K2MnV4O12 (P21/c): theory against experiment

Volume. Calculations give 16.12 Å³/atom with r²SCAN+U. Measurements give 16.13 Å³/atom (293 K, diffraction).

Density. Calculations give 2.87 g/cm³ with r²SCAN+U. Measurements give 2.85 g/cm³ (ronneburgite, single crystal, calculated from X-ray cell).